When CoRuHf<sub>3</sub>Si<sub>4</sub> [Cm, No. 8] is calculated with PET-OMat-S (machine-learned potential), the bulk elastic modulus is 166 GPa.
When Sb<sub>2</sub>SSe<sub>2</sub> [C2/m, No. 12] (at 0.5 GPa) is calculated with r²SCAN+rVV10, the atomic volume is 26.7 A^3/atom.
We ran DD-RSH-CAM on C6H2F4O2 [P21/c] (+2% biaxial strain in the (010) plane) and found that its computed smallest direct gap is 6.647 eV.
We ran revTPSS on pyrochlore La<sub>2</sub>Sn<sub>2</sub>O<sub>7</sub> (under uniaxial strain of -2% in the [001] direction) and found that its harmonic average of the effective mass of holes over crystal directions is 0.985 mₑ, its strain energy is 3.623 meV/atom and its uniaxial normal stress (compression negative) is -3.861 GPa.
We ran BEEF-vdW on murdochite-type Mg<sub>6</sub>MnO<sub>8</sub> (remark: without LO-TO splitting) and found that its ω<sub>max</sub>(Γ) is 594 cm⁻¹.
When TiCu4 (Pnma) is measured, the formation enthalpy is -27.65 kJ/mol (calorimetry). We ran PET-OMat-S (machine-learned potential) on D1a TiCu<sub>4</sub> and found that its formation energy is -0.07 eV/atom.
When SeO<sub>2</sub> [Fdd2, No. 43] is calculated with PBEsol, the electron effective mass is 0.59 mₑ.
As measured, BaO (phase not stated) has a band gap of 3.98 eV (2 K, direct, at X). We ran r²SCANh on NiAs-type BaO [P6<sub>3</sub>/mmc, No. 194] and found that its computed bandgap is 3.65 eV.
When Fe7InN2 [Fm-3m] (+0.75% biaxial strain in the (001) plane) is calculated with HSE06, the computed bandgap is 0.00 eV.
When GeH<sub>2</sub>Br<sub>2</sub> [C2/c, No. 15] is calculated with r²SCAN+D3(BJ)-ATM, the electron effective mass is 0.62 mₑ.
When Ca3ScAu4 [P4/mmm] (-1.5% biaxial strain in the (001) plane) is calculated with PBEsol, the computed bandgap is 0.00 eV.
We ran PBEsol+DMFT on V<sub>4</sub>N [Pm-3m, No. 221] (with the lattice vectors of Mn<sub>4</sub>N) and found that its computed bandgap is 0.00 eV.
As measured, Al4CO4 (Cmc21) has a = 5.76, b = 8.537, c = 9.121 Å (diffraction, on the paper's own axes). When Al<sub>4</sub>CO<sub>4</sub> [Cmc2<sub>1</sub>, No. 36] (+1% equibiaxial strain in (001)) is calculated with HSE06, the a-axis lattice constant is 5.791 Å, the b lattice parameter is 8.637 Å, the c is 9.018 Å, the calculated density is 2.708 g/cm3, the average nearest-neighbor distance ⟨d<sub>NN</sub>⟩ is 1.806 Å and the shortest C–X distance (X in the first shell) is 1.906 Å.
When Hf3PtS6Se2 [C2/m] is calculated with PBE0, the computed smallest direct gap is 2.131 eV.
We ran AM05 on MgPb<sub>3</sub>S<sub>3</sub>Se [R3m, No. 160] (+1.5% equibiaxial strain in (0001)) and found that its strain energy is 2.737 meV/atom and its mean in-plane stress σ<sub>∥</sub> (positive = tensile) is 1.255 GPa.
When In<sub>3</sub>Ga<sub>4</sub>Sb<sub>3</sub>As<sub>4</sub> [R3m, No. 160] is calculated with PET-OMat-S (machine-learned potential), the formation energy is -0.18 eV/atom.
We ran rVV10 on C<sub>6</sub>H<sub>16</sub>Al<sub>2</sub>Cl<sub>4</sub>N<sub>2</sub> [P-1, No. 2] (under uniaxial strain of -0.5% in the [010] direction) and found that its atomic volume is 11.0 A^3/atom.
When Rb<sub>3</sub>CoH<sub>6</sub> [Fm-3m, No. 225] (under biaxial strain of +2.4% in the (111) plane, other dimensions fixed) is calculated with TASK, the electron effective mass is 0.85 mₑ.
When Mg4RhPd2Ag [R-3m] (+2% biaxial strain in the (0001) plane) is calculated with PBEsol, the atomic volume is 16.2 A^3/atom.
We ran r2SCAN on RbPbCl3 [R-3] and found that its electron effective mass is 0.84 mₑ.
We ran PET-OMat-S (machine-learned potential) on Pd<sub>3</sub>Mg<sub>7</sub> [Im-3m, No. 229] and found that its lowest optical-branch frequency at the BZ center (negative for an imaginary mode) is -57.41 cm⁻¹.
When Cd<sub>3</sub>ZnS<sub>2</sub>Te<sub>2</sub> [R3m, No. 160] is calculated with PBEsol, the formation energy is -0.49 eV/atom.
We ran LDA on Ba<sub>2</sub>IrAu [R3m, No. 160] (-2.4% equibiaxial strain in (0001)) and found that its atomic volume is 33.6 A^3/atom.
When MoSi<sub>3</sub>C<sub>4</sub> [Fmm2, No. 42] (Aem2 ordering) is calculated with PBEsol, the magnetization M is 0.19 μ_B/atom.